First-principles data

Compound	Symmetry	Functional	Remark	Result	experiment
zirconium orthosilicate	F-43m	PBE+U	-	V/N 23.7 Å^3/atom	ZrSiO4 (I41/amd): volume = 10.99 Å³/atom (diffraction)
ordered GaTe0.5Se0.5	P-6m2	r²SCAN+rVV10	doubtful: it includes the strain energy of another functional's geometry	enthalpy of formation -0.51 eV per atom	-